Simulation summary

Task: estimate the HISS result for Zr2TaN3 [Immm].
Answer: volume per atom 11.3 Å³/atom

Q: What does r2SCAN+rVV10+SOC give for orthorhombic HgCs₂ClBr₃ [Immm] (+0.5% biaxial strain in the (100) plane)?
A: The volume per atom is 37.5 Å³/atom.

Q: What does PBEsol give for tetragonal PdPtFeTa [I4̄m2]?
A: The volume per atom is 14.3 Å³/atom.

Q: What does LDA give for monoclinic HgPbSnO₂Cl₂ [Cm]?
A: The volume per atom is 19.6 Å³/atom.

Task: estimate the r2SCAN result for CaMg2Sb2 [P-3m1].
Answer: volume per atom 28.5 Å³/atom
Experimentally, CaMg2Sb2 (P-3m1) has a volume of 28.51 Å³/atom (diffraction).

Task: estimate the PBEsol result for GeSiO4 [Cmmm].
Answer: volume per atom 8.7 Å³/atom

Task: estimate the MS-PBEl result for tetragonal Sc₂PN [P4/mmm] (at 3 GPa).
Answer: volume per atom 15.2 Å³/atom

Q: What does r2SCAN give for rhombohedral GaAuO₂ [R3̄m]?
A: The volume per atom is 12.0 Å³/atom.